Simulation summary

formula; symmetry; system; lab value; functional; remark; result
V5Mo; P-3m1; -; -; DFT-LDA; -; average volume per atom 13 A^3/atom
HfGeO4; I41/a; +2.4% biaxial strain in the (110) plane; -; MN12-L; -; median optical transition energy 10.30 eV
Y6N5F; C2/m; (001) in-plane biaxial strain of -1%; -; GGA-PBEsol; -; "DOS near EF (about ±0.4 eV) 0.199 states/eV per atom; E_strain 3.046 meV atom⁻¹; mean in-plane stress σ∥ (positive = tensile) -3.316 GPa"
Sc4GeTe3; Pm-3m; -; -; DFT-LDA; -; average volume per atom 23 A^3/atom
Ta2MoSe4Te2; P-6m2; -; -; rev-vdW-DF2; -; heat of formation -0.6 eV/atom
Mo3Au5; Pmm2; -; -; HSE; -; DOS near EF (about ±0.2 eV) 0.327 states/eV per atom
Ir4AgGa3; P4/mmm; -; -; HSE; doubtful; DOS near EF (about ±0.2 eV) 0.207 states/eV per atom
Al3PBi2; P4/mmm; -; -; PET-MAD-S 1.6 (machine-learned potential); -; softest optical mode frequency at q = 0 (negative if unstable) -63.94 cm⁻¹
ScNiO3; R3c; -; -; DFT-LDA; -; calculated bandgap 0.0 eV
Na2ScH5; P4/mmm; -; -; PET-OMAD-S (machine-learned potential); -; heat of formation -0.1 eV/atom
TiPt7; P-6m2; -; -; MS-B86bl; -; average volume per atom 15 A^3/atom
delta-Pd2Al3; P-3m1; -; -; r²SCAN; -; "DOS near EF (about ±0.2 eV) 0.213 states/eV per atom; Hill-averaged shear modulus GH 71.89 GPa; Hill-averaged Young's modulus 184.4 GPa; single-crystal elastic constant C11 229.7 GPa; single-crystal elastic constant C12 94.70 GPa; single-crystal elastic constant C13 87.39 GPa"
V2CSb; P6_3/mmc; (0001) in-plane biaxial strain of +4.5%; -; HSE; -; "DOS near EF (about ±0.2 eV) 0.508 states/eV per atom; E_strain 52.17 meV atom⁻¹; mean in-plane stress σ∥ (positive = tensile) 13.03 GPa"
AlGaS2Se; Cmc21; +1.6% biaxial strain in the (010) plane, other dimensions held; -; HSE06+D3; -; "calculated Eg^dir 3.377 eV; hole effective mass (harmonic mean over directions) 0.902 m0; E_strain 5.379 meV atom⁻¹; mean in-plane stress σ∥ (positive = tensile) 2.652 GPa"
Nb2WSi3C6; P3m1; -; -; r²SCAN; -; average volume per atom 12 A^3/atom
CS2; Cmce; (010) in-plane biaxial strain of +4.5%; -; DFT-LDA; doubtful: it relaxed to a cell whose proportions differ from the given one's by over 8%; calculated bandgap 2.6 eV
orthorhombic ZnSiN2; -; under +1.8% shear between [100] and [010]; -; MACE-MPA-0 (machine-learned potential); -; "E_strain 1.314 meV atom⁻¹; shear stress 2.201 GPa"
In2Al5P5As2; R3m; -; -; MACE-MPA-0 (machine-learned potential); -; "single-crystal elastic constant C44 30.93 GPa; Poisson's ratio from the Hill-averaged bulk and shear moduli 0.309; hardness (Vickers, empirical estimate) 5.470 GPa; speed of sound (longitudinal, polycrystalline) 6.167 km s⁻¹; speed of sound (shear waves, polycrystal) 3.243 km s⁻¹; Debye temperature (elastic) 379.4 K"
Sc2O3; R-3; -; -; TPSS; doubtful: it includes the strain energy of another functional's geometry; total energy with respect to the C2/m structure 6.59 meV atom⁻¹
Cr3Co; Pm-3n; -; -; GGA-PBEsol; -; "single-crystal elastic constant C44 107.0 GPa; highest spin magnetic moment among all atomic sites 0.672 μB; spin-orbit-induced magnetic anisotropy energy (positive for an easy axis) 0.000 meV atom⁻¹; MCA energy density (+ easy axis, − easy plane) 0.000 MJ/m³; orbital magnetic moment μL of the most magnetic species 0.035 μB; Poisson's ratio from the Hill-averaged bulk and shear moduli 0.295"
ReFe2Al; F-43m; with the lattice vectors of MnFe2Al; -; GGA-PBEsol; -; "single-crystal elastic constant C12 245.0 GPa; single-crystal elastic constant C44 162.1 GPa; highest spin magnetic moment among all atomic sites 1.739 μB; Poisson's ratio from the Hill-averaged bulk and shear moduli 0.347"
TaVP2O10; P4mm; under 6 GPa pressure; -; HSE; -; relative volume change -6.153 %
SrCd5Bi4; P-3m1; +1% uniaxial strain along [11-20], other dimensions held; -; SOGGA; -; DOS near EF (about ±0.2 eV) 0.278 states/eV per atom
N-Nb2O5; C2/m; -2.4% biaxial strain in the (001) plane; unstrained Nb2O5 (C2/c): volume 11.91 Å³/atom (diffraction); PET-MAD-S 1.6 (machine-learned potential); -; average volume per atom 14 A^3/atom
Nb3Au2; I4/mmm; under uniaxial strain of +3% in the [001] direction; -; LAK; -; DOS near EF (about ±0.2 eV) 0.683 states/eV per atom
IrRhPb4; P4/mmm; -; -; HSE; -; calculated bandgap 0.0 eV
PbLaZnNbO6; R3; -; -; GGA-PBEsol; doubtful; hole effective mass (harmonic mean over directions) 2.203 m0
RuIn3; P4_2/mnm; -; -; r²SCAN+rVV10; -; calculated Eg^dir 0.755 eV
TaRuCoAl; Pmmm; -; -; r²SCAN; -; net magnetic moment μ 0.2 μ_B/atom
Li2MgSiS4; I-4; (001) in-plane biaxial strain of +2%; -; B1WC; -; calculated Eg^dir 4.591 eV
LaCrC2; Amm2; spins parallel; -; PBEsol+SOC; -; "highest spin magnetic moment among all atomic sites 1.374 μB; maximum absolute m_orb over all atomic sites 0.007 μB"
fcc Ar; -; -; -; HLE17; doubtful: the result may owe much to the strain of another method's geometry; hole effective mass (harmonic mean over directions) 5.134 m0